Calculated properties

[PBEsol] rhombohedral Co2NiMoO6 (space group R3) (remark: doubtful): maximum local spin moment = 1.890 Bohr magnetons
[PBEsol] monoclinic Ba3IrO6 (space group C2/m), under biaxial strain of +1.2% in the (010) plane (remark: doubtful: two programs disagree under PBEsol): maximum local spin moment = 1.513 Bohr magnetons, ΔE vs. the undeformed cell = 1.954 meV/atom
[M05-2X] tetragonal Li2EuGeS4 (space group I-42m), (100) biaxial strain, ε∥ = +1.5%, ε⊥ = 0: maximum local spin moment = 6.874 Bohr magnetons
[r2SCAN] Tl2LiMnH6 (space group P-3m1), at 4 GPa: maximum local spin moment = 1.655 Bohr magnetons, orbital moment of the most magnetic element = -0.018 Bohr magnetons
[r2SCAN] Ca2AlCrF10 (space group P-1), at 3 GPa: maximum local spin moment = 2.839 Bohr magnetons
[LDA] rhombohedral Mn3Cu3Se8 (space group R-3m), ↑↑↓: maximum local spin moment = 2.249 Bohr magnetons, energy relative to the ferromagnetically initialized state = 37.40 meV per Mn atom
[TPSSh] tetragonal LiMnBi (space group P4/nmm): maximum local spin moment = 4.147 Bohr magnetons
[vdW-DF-cx] HfZrMoTiO8 (space group P222): maximum local spin moment = 1.475 Bohr magnetons
[PBEsol] TiMnO3 (space group R3c), at 10 GPa: maximum local spin moment = 3.941 Bohr magnetons; vs observed: TiMnO3 (R3c) at ambient pressure: ordered moment = 3.9 μB (for Mn, 2 K, neutron diffraction)
[r2SCAN] LuNiF5 (space group C2/c): maximum local spin moment = 1.778 Bohr magnetons
[N12] orthorhombic Sr3MnN3 (space group Cmcm): maximum local spin moment = 1.503 Bohr magnetons
[AK13] orthorhombic FrKMnF5 (space group Pmmm): maximum local spin moment = 3.787 Bohr magnetons
[HLE17] orthorhombic MgV2O5 (space group Cmcm): maximum local spin moment = 1.132 Bohr magnetons
[PBE0] Ba2LaRuO6 (space group R-3): maximum local spin moment = 1.679 Bohr magnetons; vs observed: Ba2LaRuO6 (P-1): ordered moment = 1.96 μB (powder, for Ru, neutron diffraction)
[r2SCAN] tetragonal Ba2RuNbO6 (space group P4/mmm), ordered, space group P4/mmm, 67% unlike pairs: maximum local spin moment = 0.759 Bohr magnetons, energy difference ΔE with respect to the Fm-3m ordered configuration = 11.48 meV/atom
[LDA] CoMn2TiO6 (space group R3): maximum local spin moment = 3.364 Bohr magnetons
[r2SCAN] Ba2RuFeO6 (space group Fm-3m), +1.5% uniaxial strain along [111]: maximum local spin moment = 4.036 Bohr magnetons, ΔE vs. the undeformed cell = 2.090 meV/atom, uniaxial tensile stress (negative in compression) = 3.713 GPa
[mTASK] trigonal Eu2H3F (space group P-3m1): maximum local spin moment = 6.779 Bohr magnetons
[SCAN0] trigonal CrSCl (chromium sulfide chloride) (space group P3m1), under 2 GPa pressure: maximum local spin moment = 3.097 Bohr magnetons
[PBEsol] orthorhombic Mn2CoPb3 (space group Cmmm) (remark: doubtful): maximum local spin moment = 2.716 Bohr magnetons
[HSE06] RuGaCl6 (space group R-3), +1.5% biaxial strain in the (0001) plane: maximum local spin moment = 0.808 Bohr magnetons, ΔE vs. the undeformed cell = 1.801 meV/atom, mean biaxial stress (tension positive) = 0.879 GPa
[HSE06] tetragonal Cs3TiF6 (space group I4/mmm): maximum local spin moment = 0.907 Bohr magnetons
[HSEsol] monoclinic Bi2RuFeO6 (space group Cm): maximum local spin moment = 4.202 Bohr magnetons
[BLYP] monoclinic MnO (manganese monoxide) (space group Cm): maximum local spin moment = 4.152 Bohr magnetons; vs observed: MnO (phase not stated): ordered moment = 4.58 μB (for Mn, type-II antiferromagnetic phase)
[SOGGA] tetragonal VTiTaO6 (space group P42nm): maximum local spin moment = 1.562 Bohr magnetons
[DD-r²SCANH] monoclinic PbCuF4 (space group C2/m): maximum local spin moment = 0.839 Bohr magnetons
[LDA] tetragonal Hf3NbCu4 (space group P4/mmm) (remark: doubtful): maximum local spin moment = 0.000 Bohr magnetons
[WC] monoclinic SrMnCl4 (space group P2/m), ↑↑↓: maximum local spin moment = 4.383 Bohr magnetons, energy relative to the ferromagnetically initialized state = -0.442 meV per Mn atom
[SOGGA11] hexagonal Zr2FeIn3 (space group P63/mmc) (remark: not the ground state; doubtful): maximum local spin moment = 2.309 Bohr magnetons
[LDA+U] rhombohedral SrBiFeNbO6 (space group R3): maximum local spin moment = 3.633 Bohr magnetons
[AM05] perovskite thallium manganese fluoride, [001] axis strained by +2%, remaining dimensions unchanged: maximum local spin moment = 4.526 Bohr magnetons; vs observed: unstrained TlMnF3 (Pm-3m): ordered moment = 4.9 μB (for Mn, neutron powder diffraction)
[HSE06] trigonal BaMnOsO6 (space group P312) (remark: doubtful: the run may have ended in a false, metastable or unconverged electronic or spin state): maximum local spin moment = 2.819 Bohr magnetons